Calculated properties

Sr3SeF3 (R-3), neutral F vacancy, 28-atom cell; r2SCAN; total magnetic moment per cell: 1 Bohr magnetons; largest atomic spin magnetic moment: 0.021 Bohr magnetons
diiron silicide (P-3m1); PBEsol; magnetic moment per atom: 0.67 μB per atom
GeSiTi2Zr2 (P4mm), Si-site In, substituted fraction x = 1/4; r2SCAN; substitution energy: 2.12 eV
iridium nickel germanide (Ir2NiGe4) (C2/m), (110) slab, film thickness 10.1 Å; HSE06; mean density of states in a window of roughly ±0.2 eV centred on E_F: 0.311 states/eV per atom
TiWCoPt (Pmmm), Ta substituting for Ti, 1 in 8; HSE06; mean density of states in a window of roughly ±0.4 eV centred on E_F: 0.593 states/eV per atom
Cu2CdGeS4 (I-42m), (100) surface, 5.5 Å film; PBEsol; electron affinity: 4.63 eV
Fe6SiGe2 (P-62m), (10-10) surface, 11.2 Å film; HSE06; mean density of states in a window of roughly ±0.2 eV centred on E_F: 0.313 states/eV per atom; DOS spin polarization near E_F: -12.04 %; largest atomic spin magnetic moment: 3.040 Bohr magnetons
aluminium sulphide (C2/m), neutral antisite Al on the S sublattice (site 3 of 3), 60-atom simulation cell; LDA (remark: doubtful); calculated largest E_g near the Fermi energy: 0.368 eV; vs lab value: undoped Al2S3 (wurtzite): band gap = 4.1 eV (298 K)
Hf2ZrNbS8 (P3m1), Br substituting for S (site 1 of 8), 1 in 32; LDA; mean density of states in a window of roughly ±0.4 eV centred on E_F: 0.307 states/eV per atom
CsRbCdNiF6 (F-43m); HSE06 (remark: not the ground state); transverse wave speed c_T in a polycrystalline solid: 2.499 km s⁻¹; Debye temperature from elastic wave velocities: 329.7 K
ordered Cs0.8K0.2Au(110) surface (P4/mmm), film thickness 11.7 Å; WC; ionization potential (IP): 2.17 eV
indium gallium aluminum nitride (In4GaAl3N8) (Pm), neutral Al self-interstitial, 32-atom simulation cell; r2SCAN+rVV10+SOC; calculated largest E_g near the Fermi energy: 1.179 eV; calculated ε(lowest unoccupied) − ε(highest occupied): 0.000 eV
Co6Pd intermetallic (I4/mmm), (100) slab, film thickness 6.3 Å; PET-OMat-S (machine-learned potential); surface energy γ: 2.25 J m⁻²
O2S2SnSr2(010) surface (C2/m), film thickness 5.7 Å; r2SCAN+D3(BJ); calculated band gap E_g: 1.84 eV
palladium arsenide (Pd4As) (P-421c), (001) slab, film thickness 11.3 Å; LDA; mean density of states in a window of roughly ±0.2 eV centred on E_F: 0.644 states/eV per atom
TiRu2IrCo4 intermetallic (C2/m); r2SCAN; mean density of states in a window of roughly ±0.4 eV centred on E_F: 1.175 states/eV per atom
Na3InSb2 (P21/c), Sn substituting for Sb (site 3 of 4), 1 in 16; SevenNet-l3i5 (machine-learned potential); substitution energy: 0.67 eV
AsAu2Ba4P (P2/m), Au-site Cu (site 1 of 2), substituted fraction x = 1/8; r2SCAN; calculated largest E_g near the Fermi energy: 0.779 eV; calculated ε(lowest unoccupied) − ε(highest occupied): 0.779 eV
AuCu7 (Fm-3m); SOGGA; mean density of states in a window of roughly ±0.4 eV centred on E_F: 0.318 states/eV per atom
Ga3SSeTe (Cm), 2D sheet, 2-layer stack; LDA (remark: doubtful); electron affinity: 3.90 eV
sodium thiophosphate (Pmn21); r2SCAN; average volume per atom: 25.6 Å³/atom; vs lab value: Na3PS4 (P-421c): volume = 21.44 Å³/atom (300 K, diffraction)
barium monoxide (P4/nmm); SevenNet-0+D3(BJ) (machine-learned potential); average volume per atom: 21.0 Å³/atom
Sc6P2S3O (P-1), neutral Sc vacancy (next to 2 O, 1 P and 3 S), 36-atom cell; HSE06; mean density of states in a window of roughly ±0.4 eV centred on E_F: 0.282 states/eV per atom
Co3Ag2Cu3 intermetallic (Cm), neutral vacant Cu site (next to 2 Ag, 6 Co and 4 Cu), 24-atom simulation cell; HSE06 (remark: doubtful: the cells may be in different spin or electronic states, so their differences needn't come from the stated change); DOS spin polarization near E_F: -21.39 %; total magnetic moment per cell: 17.63 Bohr magnetons; largest atomic spin magnetic moment: 2.047 Bohr magnetons
Ba3SnS4 (Pmm2), neutral S-on-Sn antisite, 32-atom cell, from the pure elements; MACE-MPA-0 (machine-learned potential); E_form: 0.67 eV
palladium copper boride (Pd5Cu5B2) (F-43m), neutral O at an interstitial site, pure-element reservoirs, 24-atom supercell; PBEsol; E_form: 0.23 eV
Ba2Pt2In (C2/c), (010) surface, 12.4 Å film; HSE06 (remark: doubtful: it includes the strain energy of another functional's geometry); surface energy γ: 0.76 J m⁻²
silver(I) selenide(010) surface (Pnma), film thickness 7.2 Å; r2SCAN+D3(BJ)-ATM; ionization potential (IP): 5.02 eV
ordered Ga2Se1.5Te1.5 (Cm); HSE06; calculated direct band gap: 1.627 eV
ScRh4Ga3 intermetallic (R-3m), (10-10) slab, film thickness 6.2 Å; PBEsol; mean density of states in a window of roughly ±0.2 eV centred on E_F: 0.493 states/eV per atom
Au2Cu (I4/mmm), Pd substituting for Au, 1 in 18; MACE-MPA-0 (machine-learned potential); substitution energy: -0.31 eV
calcium thallium iodide (CaTlI3) (P21/m), 2D sheet, 2-layer stack; HISS+SOC; electron affinity: 2.69 eV